Simulation summary

* L21 Co2MnSb: r2SCAN+DMFT at 600 K with a fixed double counting, paramagnetic charge gap of the paramagnetic DMFT solution 0.0 eV, maximum DMFT instantaneous local moment √⟨m_z²⟩ 3.70 Bohr magnetons, DMFT long-time local moment along one axis in the paramagnetic state, maximum over sites 3.60 Bohr magnetons
* orthorhombic KLa2CuSe4 [Cmcm]: r2SCAN+rVV10 bulk modulus B0 44 GPa
* monoclinic Hf5TaC6 [C2/m]: PBEsol+DMFT at 600 K with a fixed double counting, paramagnetic charge gap of the paramagnetic DMFT solution 0.0 eV, DFT+DMFT mass enhancement factor 1.01, Sommerfeld coefficient γ per formula unit from DMFT 5.0 mJ/(mol K²), maximum DMFT instantaneous local moment √⟨m_z²⟩ 1.60 Bohr magnetons, DMFT long-time local moment along one axis in the paramagnetic state, maximum over sites 0.03 Bohr magnetons
* Ti3V2Si3 [P63/mcm], (10-11) surface: r2SCAN surface energy 2.53 J m⁻²
* Rb2NaAlO3 [C2/m]: r2SCAN+rVV10 ρ 3.77 g/cm3, energy above the convex hull of competing phases 33 meV atom⁻¹, E_coh 4.33 eV/atom
* monoclinic SrAlSiN3 [P21]: HSE06 calculated direct gap Eg^dir 4.75 eV
* Ba3SrSn2O6 [P-3m1]: G₀W₀@r2SCAN, before the exciton one-shot GW bandgap before subtracting the exciton binding energy 3.49 eV
* rhombohedral YZnPO [R-3m]: HSE06 calculated direct gap Eg^dir 2.07 eV, ρ 5.07 g/cm3, energy above the convex hull of competing phases -26 meV atom⁻¹
* B6O [R-3m]: r2SCAN total magnetic moment per atom 0.00 Bohr magnetons per atom
* tetragonal La2Co2O3S2 [I4/mmm]: r2SCAN mean atomic volume 15.9 Å3/atom
* thortveitite-type Mg2As2O7: r2SCAN mean atomic volume 11.8 Å3/atom [observed: volume = 11.77 Å³/atom (diffraction)]
* cubic Zr2ReIn [Fm-3m]: r2SCAN mean atomic volume 19.8 Å3/atom
* LaGaSe2 [R-3m]: r2SCAN+rVV10 bulk modulus B0 40 GPa
* Ba8V7O22 [C2/m]: r2SCAN+U rigidity modulus 45 GPa, Young's modulus E 116 GPa
* YSc3O6 [P21/m]: r2SCAN rigidity modulus 91 GPa, Young's modulus E 235 GPa
* LaV3O9 [P21/m], (001) surface: r2SCAN surface energy 0.41 J m⁻²